K₄NiP₂S₈ (P1̄) / r2SCAN (remark: without LO-TO splitting) / highest Γ-point phonon frequency: 593 cm-1
MgCd₂Se₃ (Cmc2₁) / PBEsol (remark: without LO-TO splitting) / highest Γ-point phonon frequency: 276 cm-1
Ta₂NiSi₂ (Immm) / r2SCAN (remark: without LO-TO splitting) / highest Γ-point phonon frequency: 503 cm-1
Ni₂Al (Cmc2₁) / HSE06 (remark: without LO-TO splitting) / highest Γ-point phonon frequency: 353 cm-1
NbAs (I4₁md), -2.4% biaxial strain in the (100) plane / PET-MAD-S 1.6 (machine-learned potential) (remark: without LO-TO splitting) / highest Γ-point phonon frequency: 283 cm-1; vs experimental value: unstrained NbAs (body-centred tetragonal, non-centrosymmetric (C4v), I41md): highest zone-centre phonon = 275 cm⁻¹ (single crystal, 300 K, Raman spectroscopy)
AgInTe₂ (P4̄m2) / r2SCAN (remark: without LO-TO splitting) / highest Γ-point phonon frequency: 173 cm-1; vs experimental value: AgInTe2 (I-42d): highest zone-centre phonon = 168 cm⁻¹ (far-infrared reflectivity)
CsKPdC₂ (P3m1) / PBEsol (remark: without LO-TO splitting) / highest Γ-point phonon frequency: 1828 cm-1
CsBC (P6̄m2) / PET-OMat-S (machine-learned potential) (remark: without LO-TO splitting) / highest Γ-point phonon frequency: 707 cm-1
In₂BiSbSe₄ (P2/m), -0.8% biaxial strain in the (001) plane / PBEsol (remark: without LO-TO splitting) / highest Γ-point phonon frequency: 137 cm-1
Y₂SbO₂ (I4/mmm) / PBEsol (remark: without LO-TO splitting) / highest Γ-point phonon frequency: 545 cm-1
LiVF6 (Fm-3m) / r2SCAN+D3(BJ)-ATM (remark: without LO-TO splitting) / highest Γ-point phonon frequency: 700 cm-1
TiBiSe₂ (P6̄m2) / HSE06 (remark: without LO-TO splitting) / highest Γ-point phonon frequency: 343 cm-1
4H-Ag (P63/mmc) / optB88-vdW (remark: without LO-TO splitting) / highest Γ-point phonon frequency: 182 cm-1
Sr₄CdCuP₂As₂ (Pm) / MACE-MPA-0 (machine-learned potential) (remark: without LO-TO splitting) / highest Γ-point phonon frequency: 336 cm-1
ordered ZnS₀.₅Te₀.₅ (R3m), +5.4% shear strain between [0001] and [1-100] / HSE06 (remark: without LO-TO splitting) / highest Γ-point phonon frequency: 324 cm-1
Cs2K2BeAs2 (R-3m) / PET-MAD-S 1.6 (machine-learned potential) (remark: without LO-TO splitting) / highest Γ-point phonon frequency: 792 cm-1
WMo₃Se₄Te₄ (P3m1) / rVV10 (remark: without LO-TO splitting) / highest Γ-point phonon frequency: 318 cm-1
NbMnPt₂ (I4/mmm) / SevenNet-l3i5 (machine-learned potential) (remark: not the ground state; without LO-TO splitting) / highest Γ-point phonon frequency: 229 cm-1
Heusler MgPd₂In, on the lattice of TiPd2In / PBEsol (remark: without LO-TO splitting) / highest Γ-point phonon frequency: 259 cm-1
ZrNbSe₄ (P2/m) / rVV10 (remark: without LO-TO splitting) / highest Γ-point phonon frequency: 262 cm-1
HfFe₄Pd (F4̄3m), +2.25% shear strain between [110] and [001] / r2SCAN (remark: without LO-TO splitting) / highest Γ-point phonon frequency: 370 cm-1
CsN3 (P4/mmm) / PBEsol (remark: without LO-TO splitting) / highest Γ-point phonon frequency: 2137 cm-1; vs experimental value: CsN3 (I4/mcm): highest zone-centre phonon = 2022 cm⁻¹ (azide antisymmetric stretch (nu3), infrared active)
CaInSeS (R3m), on the lattice of CaYSeS / HSE12s (remark: without LO-TO splitting) / highest Γ-point phonon frequency: 244 cm-1
Sc₃Pt₂Al (Immm) / HSE06 (remark: without LO-TO splitting) / highest Γ-point phonon frequency: 355 cm-1